hybrid DFT (HSE06) run on ordered PbSe0.5Te0.5 in C2/m finished: calculated electronic band gap = 0.96 eV [experimental value: PbSe0.5Te0.5 (alloy, Fm-3m): band gap = 0.3 eV (300 K, optical gap)]
WC run on O6 Sb1 Sr1 V1 in Cm finished: calculated electronic band gap = 1.81 eV
hybrid DFT (HSE06) run on ordered In0.25Al0.75P0.75As0.25(010) surface in Cm, 7.9-Å-thick slab finished: calculated electronic band gap = 2.06 eV
hybrid DFT (HSE06) run on Ni5Pd3B4 in Cm finished: calculated electronic band gap = 0.00 eV
hybrid DFT (HSE06) run on Br2 Cl4 Cs2 Te1(100) surface in I4/mmm, 11.3-Å-thick slab finished: calculated electronic band gap = 3.24 eV
hybrid DFT (HSE06) run on Ca2 La1 Zn3(101) surface in P4/mmm, 10.3-Å-thick slab finished: calculated electronic band gap = 0.00 eV
BEEF-vdW run on Mg1 O3 Zn2 in Cc finished: calculated electronic band gap = 1.75 eV [experimental value: Mg1 O3 Zn2 (alloy, P63mc): band gap = 3.99 eV (film, optical transmission)]
hybrid DFT (HSE06) run on C3 La2 Mo1 W1(010) surface in Cm, 8.5-Å-thick slab finished: calculated electronic band gap = 0.00 eV
r²SCAN+rVV10 run on Ni2 Sb1 Sc1 in P63/mmc finished: calculated electronic band gap = 0.00 eV
hybrid DFT (HSE06) run on Ga4 Pd1 Rh2 Y1 in R-3m finished: calculated electronic band gap = 0.00 eV
HISS run on ordered PbS0.5Te0.5(001) surface in C2/m, 14.3-Å-thick slab finished: calculated electronic band gap = 1.08 eV
hybrid DFT (HSE06) run on Ba1 Rh2 Zn1(11-20) surface in R3m, 10.9-Å-thick slab finished: calculated electronic band gap = 0.00 eV
hybrid DFT (HSE06) run on Mg2GeO4 in Fd-3m finished: calculated electronic band gap = 5.15 eV [experimental value: Mg2GeO4 (spinel, Fd-3m): optical gap = 5.1 eV (film, spectroscopic ellipsometry)]
DFT (LDA) run on Ag1 K2 S4 V1 in Fddd finished: calculated electronic band gap = 1.27 eV
hybrid DFT (HSE06) run on Ir1 Ni1 Y2(010) surface in P21/m, 6.1-Å-thick slab finished: calculated electronic band gap = 0.00 eV
HISS run on N1 Rh1 Ti2 in R-3m finished: calculated electronic band gap = 0.00 eV
DFT (LDA) run on C2 Ge1 V4 Zn1(11-20) surface in P-6m2, 5.9-Å-thick slab finished: calculated electronic band gap = 0.00 eV
DFT-PBEsol run on FrYS2 in R-3m finished: calculated electronic band gap = 1.92 eV
vdW-DF run on BaAg2SnSeS2Te in P1 finished: calculated electronic band gap = 0.62 eV
r²SCAN+D3(BJ) run on Ag1 Al5 Ti4(110) surface in P4/mmm, 8.0-Å-thick slab finished: calculated electronic band gap = 0.00 eV
DFT (r2SCAN) run on KMnSb in P4/nmm, (100) surface, 11.4 Å film (remark: not the ground state) finished: calculated electronic band gap = 0.00 eV
DFT-PBEsol run on Cs2 F4 V1(001) surface in I4/mmm, 7.3-Å-thick slab (remark: not the ground state) finished: calculated electronic band gap = 0.00 eV
HSE03 run on Au6 Bi2 Ge1(0001) surface in P-3m1, 17.4-Å-thick slab finished: calculated electronic band gap = 0.00 eV
HISS run on As1 Nb1 O1 Y1 in P4/nmm finished: calculated electronic band gap = 0.00 eV